| formula | symmetry | functional | result | experimental value |
|---|---|---|---|---|
| Li₃Mg₅PbBi₃ intermetallic | R3m | r²SCAN+rVV10 | ΔEf -0.43 eV atom⁻¹ | - |
| Li2TlScI6 | R3 | r²SCAN+rVV10 | NN Sc–I separation 2.90 Å; NN Li–I separation 2.93 Å; NN Tl–I separation 3.32 Å | - |
| aluminum sulfide Al₇S₁₀ | R32 | HSE06 | calculated band gap 3.68 eV | - |
| Mn6O5F7 | P1 | r²SCAN+U | net spin moment 0.00 μB/atom | - |
| CaYNi₄Sn₂ intermetallic | P6̄m2 | r2SCAN | R(450 nm) 44 %; R(550 nm) 45 %; R(633 nm) 51 %; R(650 nm) 53 % | - |
| magnesium titanium nickel antimonide MgTiNi₂Sb₂ | I4̄2d | r²SCAN with spin–orbit coupling | r2SCAN Eg w/ SOC 0.44 eV | MgTiNi2Sb2 (alloy, F-43m): band gap 0.22 eV (thermal activation of electrical conductivity) |
| lanthanum gallium silicide La₂Ga₃Si | Pmm2 | r2SCAN | 11 component of the elastic stiffness tensor in Voigt notation 176 GPa; 12 component of the elastic stiffness tensor in Voigt notation 42.3 GPa; 13 component of the elastic stiffness tensor in Voigt notation 40.5 GPa; 22 component of the elastic stiffness tensor in Voigt notation 119 GPa; 23 component of the elastic stiffness tensor in Voigt notation 41.5 GPa; 33 component of the elastic stiffness tensor in Voigt notation 180 GPa | - |
| C₁₅H₁₄FNO₄ | Pc | r²SCAN+rVV10 | average Bader volume of C 8.7 Å3; average Bader volume of H 6.2 Å3; average Bader volume of O 17.2 Å3; average Bader volume of N 10.8 Å3; average Bader volume of F 14.0 Å3 | - |
| Nb₄SiB | P4/mcc | r2SCAN | 11 component of the elastic stiffness tensor in Voigt notation 379 GPa; 12 component of the elastic stiffness tensor in Voigt notation 117 GPa; 13 component of the elastic stiffness tensor in Voigt notation 145 GPa; 33 component of the elastic stiffness tensor in Voigt notation 346 GPa; 44 component of the elastic stiffness tensor in Voigt notation 154 GPa; 66 component of the elastic stiffness tensor in Voigt notation 144 GPa | - |
| LaHg₂ intermetallic | P6/mmm | r2SCAN | EFG Vzz (La) 6.51 ×10²¹ V/m²; (Vxx − Vyy)/Vzz at the La site 0.00; magnitude of the La quadrupole coupling constant 32.4 MHz; La NQR frequency ν_NQR (highest line) 6.94 MHz | - |
| magnesium zirconium titanium carbide MgZrTi₂C | P4/mmm | r2SCAN | EFG Vzz (Mg) 0.22 ×10²¹ V/m²; (Vxx − Vyy)/Vzz at the Mg site 0.07; magnitude of the Mg quadrupole coupling constant 1.04 MHz; Mg NQR frequency ν_NQR (highest line) 0.312 MHz; EFG Vzz (Zr) -20.0 ×10²¹ V/m²; (Vxx − Vyy)/Vzz at the Zr site 0.01 | - |
| potassium strontium chloride K₂SrCl₄ | Pbam | HSE06 | calculated direct band gap 6.54 eV; calculated band gap in the presence of spin-orbit coupling 6.52 eV | - |
| LaMg₆Zn₄ intermetallic | P6̄m2 | r2SCAN | L* value 85; CIE 1976 a* coordinate 1; CIE 1976 b* coordinate 1; C* (CIELAB color) 1 | - |
| potassium cobalt chromium sulfide KCo₂Cr₃S₈ | C2/m | r2SCAN | EFG Vzz (K) -2.74 ×10²¹ V/m²; (Vxx − Vyy)/Vzz at the K site 0.54; magnitude of the K quadrupole coupling constant 4.00 MHz; K NQR frequency ν_NQR (highest line) 2.09 MHz; EFG Vzz (Co) -1.98 ×10²¹ V/m²; (Vxx − Vyy)/Vzz at the Co site 0.41 | - |
| LaPd₂Zn₅ intermetallic | Immm | r2SCAN | ωp 5.24 eV; root-mean-square Fermi velocity 6.55 ×10⁵ m/s; ρ0λ product 12.5 ×10⁻¹⁶ Ω m²; lowest plasma frequency ωp 4.13 eV; maximum plasma energy ħω_p 5.90 eV; resistivity–mean free path product along the best axis 9.78 ×10⁻¹⁶ Ω m² | - |
| RbV5S8 | Cm | r2SCAN | effective valence band density of states (300 K) 3.2e+19 cm⁻³; splitting between the top valence band and the next same-spin band 0.34 eV; absolute VBM↑–VBM↓ separation 0.13 eV | - |
| C16H18Cl2N2O10Pd | P-1 | r²SCAN with spin–orbit coupling | valence-band spin-splitting energy 0.00 meV; α (VB spin splitting) 0.00 eV Å; SOC-induced conduction-band spin splitting 0.00 meV; conduction band spin splitting parameter αc 0.00 eV Å | - |
| C₈H₂₁NO₄S | P1̄ | r²SCAN+rVV10 | 24 component of the elastic stiffness tensor in Voigt notation -1.3 GPa; 25 component of the elastic stiffness tensor in Voigt notation -0.1 GPa; 26 component of the elastic stiffness tensor in Voigt notation 2.9 GPa; 34 component of the elastic stiffness tensor in Voigt notation 5.6 GPa; 35 component of the elastic stiffness tensor in Voigt notation -0.2 GPa; 36 component of the elastic stiffness tensor in Voigt notation -1.0 GPa | - |
| Ca₆MgAl intermetallic | I4/mmm | r2SCAN | shear modulus 14.8 GPa; Young's modulus E 36.5 GPa; Poisson's ratio (μ) 0.24; density 1.71 g/cm3; bulk modulus of elasticity 23.0 GPa; universal anisotropic index 1.6 | - |
| chromium ruthenium arsenide CrRuAs₂ | Pmn2₁ | r2SCAN | logarithmic volume derivative of the magnetic moment 0.97; bulk modulus of elasticity 138 GPa | - |
| strontium gold germanide Sr₃Au₄Ge₄ | Immm | r2SCAN | ΔEf -0.61 eV atom⁻¹ | - |
| C₁₄H₂₈N₂O₁₂Zn | P1̄ | r²SCAN+rVV10 | effective mass of holes in the [11̄1̄] direction 2.1 mₑ; hole effective mass mh* at 20° to the [011̄] axis 20 mₑ | - |
| C₈H₆Br₂O | P2₁2₁2₁ | r²SCAN+rVV10 | convex hull distance ΔE_hull 216 meV/atom; atomization energy per atom 4.89 eV atom⁻¹; density 2.25 g/cm3 | - |
| Ba₆Zn₂Ga intermetallic | Fmmm | r²SCAN+rVV10 | n(Ga 4p) per atom summed over filled states 3.3; occupied Ga 4p band centre relative to EF -0.91 eV | - |